Li₃CrMo₂O₆ in C2/m by SOGGA11 (remark: not the ground state; doubtful) -> energy of mixing from LiMoO2 and LiCrO2 in the R-3m structure 26.88 meV/atom
HgSbOSe in C2 by WC -> formation energy -0.58 eV/atom
Ba₂ZrSnO₆ in Fm3̄m by r²SCAN (remark: without LO-TO splitting) -> highest zone-center phonon 776 cm-1
CsRb3Sr2Ca2As4 in Fmm2, at 1.5 GPa by r²SCAN -> lowest optical phonon at the zone centre (negative if imaginary) 36.14 cm⁻¹, mean electronic relative permittivity 5.320, long-wavelength refractive index (mean over directions) 2.306
TiAu5 in P-62m by PBEsol -> volume 16.7 Å³/atom
TlIn₄Cl₂Br₃ in C2/m by PBEsol (remark: doubtful) -> mean electronic relative permittivity 6.537, long-wavelength refractive index (mean over directions) 2.557
B₂NP in P4̄m2 by LDA -> formation energy -0.57 eV/atom
Ta₂VRh in P4/mmm by PBEsol -> volume 15.4 Å³/atom
HfV₂S₄Se₂ in P3̄m1, same cell size and shape as TiV₂S₄Se₂ by HSE06 -> magnetic moment 0.22 μB/atom
Si₅C in I4̄m2, at 5 gigapascals by PBEsol+D3(BJ) -> density of states within about 0.2 eV of the Fermi level 0.064 states/eV per atom
LuP₂O₄Cl in P4/mmm by HSE06 -> density 5.577 g/cm³, mean distance to the nearest neighbour 2.114 Å, lattice constant a 3.480 Å, lattice constant c 8.271 Å, mean distance from the P site to its 4 nearest neighbours 1.927 Å
Ta₃Mo₂ in R3̄m by PET-OMat-S (machine-learned potential) -> shear modulus (Hill average) 69.31 GPa, Young's modulus (Hill average) 188.0 GPa, elastic constant C11 303.9 GPa, elastic constant C12 175.4 GPa, elastic constant C13 177.3 GPa, elastic constant C33 292.3 GPa
Zr₄PdLi in P4/mmm by PBEsol -> volume 19.9 Å³/atom
LiCu₃TiTe₄ in P4̄3m, ε_biax = +1.5% in the (111) plane by HSEsol+SOC -> lowest optical phonon at the zone centre (negative if imaginary) 57.06 cm⁻¹
GeSb2Te4 in R3m by optB88-vdW -> formation energy -0.11 eV/atom [expt.: GeSb2Te4 (phase not stated): formation enthalpy = -92 kJ/mol]
zincblende magnesium telluride, -3.6% [001] uniaxial strain, lateral dimensions fixed by HSE06 -> calculated smallest direct gap 3.355 eV [expt.: unstrained MgTe (F-43m): band gap = 3.6 eV]